At the DFT-r2SCAN level, FeCo2Al4 (I4/mmm) (remark: doubtful) shows a unit-cell parameter a of 5.638 Å, a c-axis length of 5.727 Å, a density ρ of 5.138 g/cm^3 and a mean distance to the closest neighbouring atom of 2.454 Å.
At the DFT-r2SCAN level, tetragonal calcium titanium trioxide (I4/mcm) shows a unit-cell parameter a of 5.372 Å, a c-axis length of 7.794 Å, a density ρ of 4.014 g/cm^3, a mean distance to the closest neighbouring atom of 2.046 Å, a minimum first-shell distance around Ti of 1.949 Å and a longest Ti–X distance (X = first-shell neighbor) of 1.950 Å. When it is measured, a = 5.498, c = 7.783 Å (tetragonal I4/mcm, high-temperature phase, above 1498 K transition). When CaTiO3 (Pnma) is measured, the density is 4.1 g/cm³ (293 K).
According to r2SCAN+D3(BJ), tungsten(IV) oxide (WO2) (R3m) has a unit-cell parameter a of 2.821 Å, a c-axis length of 14.93 Å, a density ρ of 10.45 g/cm^3, a mean distance to the closest neighbouring atom of 2.041 Å and a closest interatomic contact involving tungsten of 2.041 Å. Measurements on WO2 (monoclinic, P21/c) find a density of 10.8 g/cm³ (298 K).
According to DFT-r2SCAN, Ru5Rh (C2/m) (-1.2% (001) biaxial strain) has a unit-cell parameter a of 9.625 Å, a unit-cell edge length b of 2.669 Å, a c-axis length of 12.79 Å, a density ρ of 12.64 g/cm^3, a mean distance to the closest neighbouring atom of 2.602 Å and a minimum first-shell distance around Rh of 2.593 Å.
According to DFT-PBEsol, YMn2SnSi (I4mm) (uniaxial [110] strain of +2%) has a unit-cell parameter a of 3.977 Å, a c-axis length of 11.10 Å, a density ρ of 6.540 g/cm^3, a mean distance to the closest neighbouring atom of 2.527 Å, a minimum first-shell distance around Si of 2.340 Å and a longest Si–X distance (X = first-shell neighbor) of 2.340 Å.
At the HSE06+D3 level, face-centered cubic argon shows a unit-cell parameter a of 5.596 Å, a density ρ of 1.514 g/cm^3 and a mean distance to the closest neighbouring atom of 3.957 Å. When it is measured, a = 5.312 Å (α, cF4, below 83.8 K) and the density is 1.636 g/cm³ (solid, solid near melting point).
According to DFT-r2SCAN, Ge6Si5C3 (Cm) (uniaxial [001] strain of +2%) has a unit-cell parameter a of 25.58 Å, a unit-cell edge length b of 3.569 Å, a c-axis length of 5.258 Å, a density ρ of 4.322 g/cm^3, a mean distance to the closest neighbouring atom of 2.075 Å and a minimum first-shell distance around Si of 1.917 Å.
According to DFT-r2SCAN, BaIrGeO6 (P312) (+1% (0001) biaxial strain) has a unit-cell parameter a of 5.179 Å, a c-axis length of 5.740 Å, a density ρ of 6.204 g/cm^3, a mean distance to the closest neighbouring atom of 2.005 Å, a minimum first-shell distance around Ba of 2.685 Å and a longest Ba–X distance (X = first-shell neighbor) of 2.685 Å.
At the DFT-r2SCAN level, Al5PAs4 (R-3m) shows a unit-cell parameter a of 3.676 Å, a c-axis length of 45.47 Å, a density ρ of 4.359 g/cm^3, a mean distance to the closest neighbouring atom of 2.593 Å, a minimum first-shell distance around As of 2.608 Å and a longest As–X distance (X = first-shell neighbor) of 2.641 Å.
According to r2SCAN+rVV10, W2TiMoS8 (P3m1) has a unit-cell parameter a of 3.209 Å, a c-axis length of 24.70 Å, a density ρ of 5.792 g/cm^3, a mean distance to the closest neighbouring atom of 2.411 Å, a minimum first-shell distance around W of 2.415 Å and a longest W–X distance (X = first-shell neighbor) of 2.416 Å.
According to DFT-r2SCAN, W6PtNi (P4/mmm) has a unit-cell parameter a of 3.942 Å, a c-axis length of 7.800 Å, a density ρ of 18.59 g/cm^3 and a mean distance to the closest neighbouring atom of 2.746 Å.
According to DFT-r2SCAN, NiCo3Ge3Si (R3) has a unit-cell parameter a of 6.439 Å, a c-axis length of 7.857 Å, a density ρ of 8.502 g/cm^3, a mean distance to the closest neighbouring atom of 2.348 Å, a minimum first-shell distance around Ge of 2.357 Å and a longest Ge–X distance (X = first-shell neighbor) of 2.846 Å.
According to DFT-r2SCAN, Sc2Ti2MoAl3 (I-4m2) has a unit-cell parameter a of 4.612 Å, a c-axis length of 13.06 Å, a density ρ of 4.335 g/cm^3 and a mean distance to the closest neighbouring atom of 2.791 Å.
According to DFT-HSE06, BaOsF6 (R-3m) (at 5 GPa) has a unit-cell parameter a of 7.383 Å, a c-axis length of 7.101 Å, a density ρ of 6.562 g/cm^3, a mean distance to the closest neighbouring atom of 2.029 Å, a minimum first-shell distance around Ba of 2.723 Å and a longest Ba–X distance (X = first-shell neighbor) of 2.841 Å.
According to DFT-r2SCAN, U4B3C5 (Pmm2) (uniaxial [100] strain of +3.6%) has a unit-cell parameter a of 3.349 Å, a unit-cell edge length b of 3.593 Å, a c-axis length of 11.76 Å, a density ρ of 12.25 g/cm^3, a mean distance to the closest neighbouring atom of 1.806 Å and a minimum first-shell distance around C of 1.473 Å.
According to DFT-PBEsol, Ba2NbMoO6 (Fm-3m) (at 20 GPa) (remark: not the ground state) has a unit-cell parameter a of 7.858 Å, a density ρ of 7.659 g/cm^3, a mean distance to the closest neighbouring atom of 2.123 Å, a minimum first-shell distance around Ba of 2.778 Å, a longest Ba–X distance (X = first-shell neighbor) of 2.778 Å and a relative volume variation of -8.261 %.
At the DFT-PBEsol level, Y2Co5P2 (P4/mmm) (+3% (001) biaxial strain) shows a unit-cell parameter a of 3.951 Å, a c-axis length of 8.056 Å, a density ρ of 7.059 g/cm^3, a mean distance to the closest neighbouring atom of 2.364 Å, a minimum first-shell distance around P of 2.153 Å and a longest P–X distance (X = first-shell neighbor) of 2.153 Å.
At the DFT-r2SCAN level, Pt5Cu2Al7 (Cmmm) (-1.6% (001) biaxial strain) shows a unit-cell parameter a of 4.046 Å, a unit-cell edge length b of 28.33 Å, a c-axis length of 3.380 Å, a density ρ of 11.07 g/cm^3, a mean distance to the closest neighbouring atom of 2.613 Å and a minimum first-shell distance around Cu of 2.603 Å.
At the DFT-r2SCAN level, Ag7Cu (R-3m) (-1% (0001) biaxial strain) shows a unit-cell parameter a of 2.856 Å, a c-axis length of 55.95 Å, a density ρ of 10.32 g/cm^3, a mean distance to the closest neighbouring atom of 2.792 Å, a minimum first-shell distance around Cu of 2.687 Å and a longest Cu–X distance (X = first-shell neighbor) of 2.856 Å.
At the DFT-r2SCAN level, In3Ga4AlP8 (Pm) shows a unit-cell parameter a of 7.967 Å, a unit-cell edge length b of 3.971 Å, a c-axis length of 11.25 Å, a density ρ of 4.189 g/cm^3, a mean distance to the closest neighbouring atom of 2.393 Å and a conventional unit cell angle β of 90.09 degrees.
At the DFT-PBEsol level, Na3VTe4 (R3m) shows a unit-cell parameter a of 11.00 Å, a c-axis length of 6.712 Å, a density ρ of 4.466 g/cm^3, a mean distance to the closest neighbouring atom of 2.760 Å, a minimum first-shell distance around V of 2.507 Å and a longest V–X distance (X = first-shell neighbor) of 2.510 Å.
According to DFT-PBEsol, SiO2 (P21) has a unit-cell parameter a of 4.984 Å, a unit-cell edge length b of 8.309 Å, a c-axis length of 5.068 Å, a density ρ of 2.183 g/cm^3, a mean distance to the closest neighbouring atom of 1.611 Å and a conventional unit cell angle β of 119.4 degrees. In the lab, SiO2 (amorphous) shows a density of 2.27 g/cm³ (300 K).
At the DFT-r2SCAN level, Pb4STe3 (R-3m) (-3% biaxial strain in the (0001) plane) shows a unit-cell parameter a of 4.387 Å, a c-axis length of 91.26 Å, a density ρ of 8.147 g/cm^3, a mean distance to the closest neighbouring atom of 3.153 Å, a minimum first-shell distance around Te of 3.218 Å and a longest Te–X distance (X = first-shell neighbor) of 3.228 Å.
At the HSE06+D3 level, C9H8BrNO2 (P-1) (pressurized to 4 GPa) shows a unit-cell parameter a of 6.554 Å, a unit-cell edge length b of 6.404 Å, a c-axis length of 9.358 Å, a density ρ of 2.188 g/cm^3, a mean distance to the closest neighbouring atom of 1.181 Å and a minimum first-shell distance around H of 1.075 Å. Measurements on C9H8BrNO2 (P-1) find a = 6.979, b = 7.412, c = 9.766 Å (single crystal, 296 K, single-crystal X-ray diffraction, on the paper's own axes).